Zr2TaCN (C2) by PBEsol => N(E) within ~0.2 eV of EF 0.338 states/eV per atom, isotropic shear modulus μ (Hill approximation) 136.6 GPa, E_VRH 342.5 GPa, polycrystalline Poisson's ratio ν (Hill average) 0.253, aggregate compressional wave velocity VP 6.626 km s⁻¹, speed of sound (shear waves, polycrystal) 3.808 km s⁻¹
OsGa3 (P42/mnm, No. 136), under biaxial strain of +2.4% in the (001) plane, other dimensions fixed by HSE06 => calculated band gap 1.2 eV
K4BeP2 (R-3m, No. 166) by PBEsol => calculated band gap 1.2 eV
RbBaP (F-43m) by SCAN0 => calculated band gap 2.3 eV
MgSbTe2Br (C2/m, No. 12) by r2SCAN (remark: doubtful) => effective mass of electrons 0.27 m_e
Sn2Ge5Pb (R3m, No. 160) by PET-MAD-S 1.6 (machine-learned potential) => isotropic shear modulus μ (Hill approximation) 23.34 GPa, E_VRH 60.44 GPa, elastic stiffness c11 80.41 GPa, elastic stiffness c12 31.71 GPa, elastic stiffness c13 31.70 GPa, elastic stiffness c33 90.98 GPa
CaCdZn2S4 (Amm2), +0.75% uniaxial strain along [100] by PET-MAD-S 1.6 (machine-learned potential) => average volume per atom 24 A^3/atom
CaPb3F8 (Pm-3m) by r2SCAN => effective mass of electrons 1.90 m_e
NaLiMgCl4 (P2/m, No. 10) by r2SCAN+D3(BJ) => hole eff. mass (directional harmonic avg.) 1.472 m_e, maximum zone-centre vibrational frequency of the computational cell 352.0 cm-1, mixing energy relative to Li2MgCl4 and Na2MgCl4 in the Cmmm structure -1.012 meV per atom
ordered In0.75Ga0.25 (Pm-3m, No. 221) by BEEF-vdW (remark: without LO-TO splitting) => ω_max(Γ) 106 cm-1
NaMgSb (P4/nmm, No. 129) by r2SCAN => calculated density 3.415 g/cm^3, average nearest-neighbor distance ⟨dNN⟩ 2.987 Å, a-axis length 4.644 Å, length of lattice vector c 7.622 Å, mean distance between the sodium site and the 9 closest atoms 3.469 Å; vs lab value: a = 4.653 Å
Pd5Ge (R32, No. 155), lattice fixed to that of Pd5Sn by HSE06 => N(E) within ~0.2 eV of EF 0.505 states/eV per atom
W2NbCN2 (Imm2, No. 44) by LDA (remark: doubtful: it includes the strain energy of another functional's geometry) => heat of formation -0.6 eV per atom
SrBi2O4 (C2/m), +1% uniaxial strain along [001] by r2SCAN+rVV10 => average volume per atom 18 A^3/atom
NiRu (Pm-3m, No. 221), lattice fixed to that of NiMn by AM05 => N(E) within ~0.2 eV of EF 1.134 states/eV per atom, Fermi-surface average of vF 4.236 10⁵ m/s, largest local magnetic moment (spin contribution) 0.000 μB
BaRu2Sn (R-3m) by HSE06 => heat of formation -0.1 eV per atom
PtS2 (R-3m, No. 166), under biaxial strain of -3.6% in the (0001) plane, other dimensions fixed by evGW0@r2SCAN => calculated band gap 1.1 eV; vs lab value: unstrained PtS2 (P-3m1): band gap = 0.7 eV (powder, quoted from Hulliger)
Sb3AsN4O4 (P1, No. 1) by LDA => hole eff. mass (directional harmonic avg.) 2.211 m_e
ordered Sn0.125Si0.875 (Cm, No. 8) by PBEsol => average volume per atom 22 A^3/atom
Ta2Si3C5 (P3m1, No. 156), uniaxial strain ε = -2.25% along [0001] by LDA => N(E) within ~0.2 eV of EF 0.283 states/eV per atom
Sr2Al2Si2P5N (P1, No. 1) by vdW-DF3-opt1 (remark: doubtful: it includes the strain energy of another functional's geometry) => heat of formation -0.7 eV per atom
ZnInGaS4 (I-4) by BEEF-vdW (remark: without LO-TO splitting) => ω_max(Γ) 338 cm-1
Sc3In3GaN7 (R3m, No. 160), +1% (0001) biaxial strain by r2SCAN => (0001) out-of-plane strain -0.461 %
Hf5Cd (P4/mmm) by r2SCAN => average volume per atom 22 A^3/atom